DFT results

Within r²SCAN, Hg$_{2}$SrTl [Fm$\bar{3}$m, cubic] is found to have a calculated band gap of 0.0 eV.

Within GGA-PBEsol, AlAsO4 [P3221] (remark: without LO-TO splitting) is found to have a highest zone-center phonon of 996 cm⁻¹.

RuPdGe2 [Pmn21] was studied in PET-OMat-S (machine-learned potential), where its formation energy equals -0.4 eV per atom.

Ni$_{4}$GeSi [Pmmn, orthorhombic] ([010] axis strained uniaxially by -0.8%) was studied in GGA-PBE, where its longest distance from Ni to its first shell of neighbours equals 2.726 Å and its mean transverse strain equals 0.168 %.

An isolated sheet of InS (in the InSe lattice) was studied in LDA, where its ionization energy equals 6.3 eV.

Pt$_{3}$HfSi$_{4}$ [Pm, monoclinic] ([100] axis strained uniaxially by +1.6%) was studied in GGA-PBE, where its volume equals 16 Å³ per atom.

Within mBJ, TiMg$_{2}$SiO$_{6}$ [R3, rhombohedral] (under biaxial strain of -1.6% in the (10$\bar{1}$0) plane) is found to have a calculated band gap of 4.6 eV.

Within RPBE, rhombohedral FeBiO$_{3}$ ((0001)-plane biaxial strain: -4.5%, cell clamped out of plane) (remark: not the ground state) is found to have a density of states within about 0.2 eV of the Fermi level of 0.573 states/eV per atom, a spin polarisation near the Fermi level of -65.55 % and a largest spin moment on one atom of 2.724 μB. When unstrained FeBiO3 (R3c) is measured, the ordered moment is 3.8 μB (for Fe, approximate).

Within PET-OMat-S (machine-learned potential), Cs$_{2}$SiP$_{2}$ [Ibam, orthorhombic] ([010] axis strained uniaxially by -1.5%) is found to have a volume of 34 Å³ per atom. In the lab, unstrained Cs2SiP2 (Ibam) shows a volume of 32.66 Å³/atom (diffraction).

C54 TiSi2 [Fddd] was studied in GGA-PBE, where its volume equals 14 Å³ per atom. Measurements on it find a volume of 14.14 Å³/atom (diffraction).

Pb$_{2}$MnSr [I4/mmm, tetragonal] was studied in GGA-PBE (remark: not the ground state), where its density of states within about 0.2 eV of the Fermi level equals 0.796 states/eV per atom, its spin polarisation near the Fermi level equals -15.38 % and its largest spin moment on one atom equals 3.763 μB.

Within MS2, Hf$_{2}$YKO$_{6}$ [P4/mmm, tetragonal] (remark: doubtful: it includes the strain energy of another functional's geometry) is found to have a formation energy of -3.4 eV per atom.

Within GGA-PBEsol, FeVP [F$\bar{4}$3m, cubic] (remark: doubtful: the gap is so narrow that the bands may be inverted) is found to have an electron effective mass of 0.42 electron masses.

SnVSrBaO$_{6}$ [P3m1, trigonal] was studied in GGA-PBE, where its lowest optical phonon at the zone centre (negative if imaginary) equals -132.2 cm⁻¹.

Within GGA-PBE, MgSrTe$_{4}$ [P2$_{1}$/c, monoclinic] is found to have a bulk modulus of 31 GPa.

Within r²SCAN, half-Heusler CoTiSb (at a pressure of 4 GPa) (remark: without LO-TO splitting) is found to have a highest zone-center phonon of 274 cm⁻¹. As measured, CoTiSb (half-Heusler, F-43m) at ambient pressure has a highest zone-centre phonon of 264 cm⁻¹ (300 K, Raman spectroscopy).

Ag$_{3}$LaSi$_{2}$ [P6/mmm, hexagonal] was studied in PET-OMAD-S (machine-learned potential), where its elastic constant C44 equals 24.93 GPa.

MnBiO$_{3}$ [R3, rhombohedral] was studied in GGA-PBE (remark: not the ground state), where its lowest optical phonon at the zone centre (negative if imaginary) equals 82.35 cm⁻¹.

Ga2InAlP4 [P3m1, trigonal] (P3m1 order with 10% unlike pairs) was studied in GGA-PBEsol, where its formation energy equals -0.4 eV per atom.

Ge$_{2}$Sb$_{2}$Te$_{5}$ [P$\bar{1}$, triclinic] was studied in GGA-PBEsol (remark: doubtful: the cells may differ in a second way, such as a distortion that only some of them made, so their differences needn't come from the stated change), where its energy relative to the Cm order equals 2.039 meV/atom.

CdPbTe$_{2}$ [Cm, monoclinic] was studied in rev-vdW-DF2, where its formation energy equals -0.2 eV per atom.

4H-SiC (under biaxial strain of +3% in the (0001) plane) was studied in GGA-PBE, where its calculated band gap equals 2.0 eV. Measurements on unstrained SiC (4H, P63mc) find a band gap of 3.26 eV (below 5 K).

Within LDA, NbTiPb$_{2}$O$_{6}$ [P4/mmm, tetragonal] is found to have a volume of 12 Å³ per atom.

Within r²SCAN, Na$_{2}$Tl [P6/mmm, hexagonal] (remark: doubtful) is found to have a density of states within about 0.2 eV of the Fermi level of 0.376 states/eV per atom and a mean Fermi velocity of 6.597 10⁵ m/s.